Within DD-r2SCANH, Au2BaGeS2Se2 (P21212, #18) is found to have a calculated band gap of 1.83 eV.
Within r2SCAN+rVV10, alpha-cristobalite SiO2(001) (P41212, #92) (7.0 Å slab) is found to have a calculated band gap of 4.19 eV. Experimentally, bulk SiO2 (phase not stated) has a band gap of 9.0 eV (300 K).
Within HISS+SOC, CoIrTa(10-10) (P63/mmc, #194) (3.7 Å slab) is found to have a calculated band gap of 0.00 eV.
InPt2Ti2 (P4/mbm, #127) was studied in HSE06, where its calculated band gap equals 0.00 eV.
ZnIn2Se4 (P-42m) was studied in vdW-DF, where its calculated band gap equals 0.81 eV. Experiment gives ZnIn2Se4 (defect chalcopyrite, I-4) a band gap of 1.82 eV (photoelectric).
Within HSE06, In3YLa2Te6(010) (C2/m, #12) (6.7 Å slab) is found to have a calculated band gap of 0.60 eV.
PbCa4Te5 (I4/mmm, #139) was studied in HSE06, where its calculated band gap equals 1.73 eV.
Within HSE06, Bi4Y5Se(110) (I4/m, #87) (13.7 Å slab) is found to have a calculated band gap of 0.00 eV.
Within N12-SX, BaCuSF (P4/nmm) is found to have a calculated band gap of 2.80 eV. Measurements on BaCuSF (P4/nmm) find a band gap of 3.2 eV (optical measurement).
Within vdW-DF-cx, Cd3Se2Te (Imm2) is found to have a calculated band gap of 0.33 eV.
Within HSE12s, SnPt3(0001) (P63/mmc, #194) (9.2 Å slab) is found to have a calculated band gap of 0.00 eV.
Within HSE06, CuLuAs2 (P4/nmm, #129) is found to have a calculated band gap of 0.00 eV.
Ca4Ir2PdPtN4 (Fmmm) was studied in mBEEF, where its calculated band gap equals 0.00 eV.
Within LDA, SnInAu2(11-20) (R3m, #160) (5.9 Å slab) is found to have a calculated band gap of 0.00 eV.
A two-dimensional crystal of PdF4 (Cmce, #64) (1L) was studied in HSE06+D3(BJ) (remark: doubtful), where its calculated band gap equals 0.79 eV.
Within WC, Cu3AgCd2Ge2Te8 (C2) is found to have a calculated band gap of 0.00 eV.